| crystal | symmetry | case | measured | theory | result |
|---|---|---|---|---|---|
| ZrSi₂C₂Sn | P3m1 | - | - | PET-OMAD-S (machine-learned potential) | elastic constant C11 168.0 GPa; elastic constant C12 109.9 GPa; elastic constant C13 67.38 GPa; elastic constant C33 326.6 GPa; elastic constant C44 -296.3 GPa |
| ZnHgS2 | P-4m2 | on the lattice of CdHgS2 | - | r2SCAN+D4 | hole mass (harmonic mean over directions) 0.205 m_e |
| Cd₄Zn₄STe₇ | Cm | (100)-plane biaxial strain: -1% | - | DFT-PBE | lattice constant a 19.50 Å; lattice constant b 4.410 Å; lattice constant c 14.75 Å; density 5.463 g/cm³; mean distance to the nearest neighbour 2.650 Å; shortest distance from Zn to its first shell of neighbours 2.413 Å |
| AuNiSn₂ | P-6m2 | - | - | DFT-PBE | density of states within about 0.2 eV of the Fermi level 0.426 states/eV per atom |
| antifluorite Na2S | Fm-3m | +1% biaxial strain in the (001) plane | - | GW (G0W0@PBE) | theoretical smallest direct gap 4.092 eV |
| Mg2Ni3P | R-3m | +1% uniaxial strain along [0001] | - | MACE-MPA-0 (machine-learned potential) | energy relative to the unstrained cell 0.888 meV/atom; uniaxial stress, positive in tension 2.187 GPa |
| hexagonal lanthanum(III) oxide | P-3m1 | - | La2O3 (Ia-3): volume 18.62 Å³/atom (diffraction) | DFT-r2SCAN | volume 16.5 Å³ per atom |
| NiAs-type AuSn | - | under uniaxial strain of +2% in the [11-20] direction, other dimensions fixed | - | WC | density of states within about 0.2 eV of the Fermi level 0.328 states/eV per atom; mean Fermi velocity 11.51 10⁵ m/s |
| Pb₄ZnSe₅ | I4/mmm | - | - | PET-OMat-S (machine-learned potential) | elastic constant C44 4.89 GPa; Poisson's ratio (Hill average) 0.260 |
| Cu₃Pt | Imm2 | - | - | WC | density of states within about 0.2 eV of the Fermi level 0.399 states/eV per atom; mean Fermi velocity 6.309 10⁵ m/s |
| TiSnSe₄ | - | 2D slab, in-plane ε_xx = ε_yy = -0.75% | - | DFT-PBE | work function 5.58 eV |
| KCdSb | P4/nmm | (001)-plane biaxial strain: -2% | - | PET-MAD-S 1.6 (machine-learned potential) | lowest optical phonon at the zone centre (negative if imaginary) 50.16 cm⁻¹ |